Ca$_2$Pt$_2$CoNiP$_4$ in C222, No. 21 by r2SCAN → lowest optical phonon at the zone centre (negative if imaginary) 77.01 cm⁻¹
CsRbSi$_2$H$_4$ in P1, No. 1 by PET-OMAD-S (machine-learned potential) → formation energy -0.15 eV per atom
Ta$_2$W$_2$Mo in I4mm, No. 107, +3% strain applied along the [100] axis by HSE06 → computed band gap 0.00 eV
TiRuFeGe in F$\bar{4}$3m, No. 216 by HISS → volume 12.6 Å³ per atom
VPt in Pm-3m by HSE06 (remark: without LO-TO splitting) → highest zone-center phonon frequency 158 cm⁻¹
InGaN$_2$ in R$\bar{3}$m, No. 166, at a pressure of 3 GPa by PET-MAD-S 1.6 (machine-learned potential) → volume 10.8 Å³ per atom
In$_6$AsSb$_5$ in Pmm2, No. 25 by PET-MAD-S 1.6 (machine-learned potential) → formation energy -0.25 eV per atom
CdGa$_4$P$_4$Se in R3m, No. 160 by r2SCAN → lattice constant a 3.906 Å, lattice constant c 49.15 Å, density 4.559 g/cm³, mean distance to the nearest neighbour 2.391 Å
SnTiO$_3$ in P2$_1$/m, No. 11 by PET-MAD-S 1.6 (machine-learned potential) → volume 14.6 Å³ per atom
RbKNb$_2$O$_6$ in R3m, No. 160 by r²SCAN+D3(BJ)-ATM → volume 13.2 Å³ per atom
antiperovskite Mn3SnN in Pm-3m by HSEsol → net magnetic moment 2.71 μB per atom [expt.: saturation moment per atom 0.396 μB (perovskite, ferromagnetic, per Mn atom)]
IrCuIn4 in P4/mmm by HSE06 → computed band gap 0.00 eV
Sr$_2$Zn$_2$In$_2$GaPb$_3$ in C2, No. 5 by r2SCAN → density 7.420 g/cm³, mean distance to the nearest neighbour 2.852 Å, lattice constant a 6.911 Å, lattice constant b 11.54 Å, lattice constant c 6.932 Å, β of the conventional cell 96.48 °
La7In in Fm-3m, +3% uniaxial strain along [110] by r2SCAN → density of states within about 0.2 eV of the Fermi level 1.343 states/eV per atom, energy relative to the unstrained cell 2.427 meV/atom, uniaxial stress, positive in tension 0.884 GPa
ZnLa$_2$ in Cmcm, No. 63 by PBEsol (remark: without LO-TO splitting) → highest zone-center phonon frequency 132 cm⁻¹
Sr$_2$Lu$_2$AgAuS$_6$ in Amm2, No. 38 by r2SCAN → mean electron effective mass 0.70 electron masses
ScAuSi in F$\bar{4}$3m, No. 216 by MS2 → formation energy -0.61 eV per atom
SrPdAuSi$_2$ in I$\bar{4}$m2, No. 119 by HSE06 (remark: without LO-TO splitting) → highest zone-center phonon frequency 336 cm⁻¹
CN3Ti3W in P4/mmm by SevenNet-l3i5 (machine-learned potential) (remark: without LO-TO splitting) → highest zone-center phonon frequency 549 cm⁻¹
CuAl4GaO8 in R3m by PBEsol → transverse speed of sound in a polycrystal 4.159 km/s, elastic Debye temperature 656.0 K
La2MnO2 in I4/mmm by PBEsol (remark: not the ground state) → net magnetic moment 0.81 μB per atom
MgZn$_3$S$_4$ in P$\bar{4}$m2, No. 115 by PBEsol → static dielectric constant 8.4
InGa$_2$Al$_2$P$_5$ in Imm2, No. 44 by r2SCAN → bulk modulus 85 GPa
SnSb$_2$Te$_4$ in R$\bar{3}$m, No. 166, under biaxial strain of -1.2% in the (0001) plane by BEEF-vdW → volume 34.4 Å³ per atom [expt.: unstrained SnSb2Te4 (R-3m): volume 31.94 Å³/atom (diffraction)]